Calculated properties

SC16 GaAs [Pa-3] | r2SCAN | volume: 21 Å³ per atom; vs expt.: GaAs (F-43m): volume 22.59 Å³/atom (diffraction)
SrAlSi5O2N7 [P1] | r2SCAN | volume: 12 Å³ per atom
La3YO6 [Ia-3] | r2SCAN | volume: 18 Å³ per atom
K2NaCl3 [P-3m1] | r2SCAN | volume: 28 Å³ per atom
Al2CO [R-3m] | r2SCAN | volume: 10 Å³ per atom
Ir3Si2 [P-6m2] | r2SCAN | volume: 15 Å³ per atom
ScZr2N3 [P-3m1] | r2SCAN | volume: 12 Å³ per atom
MgZnSi [P63/mmc] | r2SCAN | volume: 18 Å³ per atom